Calculated properties

Sr2CuO2Cl2 (SCOC) (space group I4/mmm); PBE0; a: 3.962 Å; lattice parameter c: 15.946 Å [lab value: a = 3.972, c = 15.613 Å (K2NiF4-type body-centred tetragonal, 300 K, neutron diffraction)]
Cs2Hg3S4 (space group Ibam); AM05; a: 6.365 Å; cell length b: 11.727 Å; lattice parameter c: 14.432 Å [lab value: a = 6.278, b = 11.601, c = 14.431 Å (293 K, diffraction, on the paper's own axes)]
tetragonal potassium azide; RPBE; a: 6.416 Å; lattice parameter c: 7.568 Å [lab value: a = 6.1, c = 7.07 Å (F5_2 type)]
Cd2SrSb2 (space group P-3m1); DFT-PBEsol; a: 4.705 Å; lattice parameter c: 7.721 Å [lab value: a = 4.709, c = 7.822 Å (diffraction)]
K4Si23 clathrate; r2SCAN+D3; a: 10.243 Å [lab value: a = 10.275 Å (clathrate I)]
spinel CdYb2S4; revTPSS; a: 11.176 Å [lab value: a = 11.056 Å (X-ray powder diffraction)]
B3 beryllium monosulfide; RPBE; a: 4.917 Å [lab value: a = 4.86 Å (sphalerite, powder)]
monoclinic boron trisulfide; SCAN; a: 4.097 Å; cell length b: 10.771 Å; lattice parameter c: 18.973 Å; crystallographic angle β: 97.16 °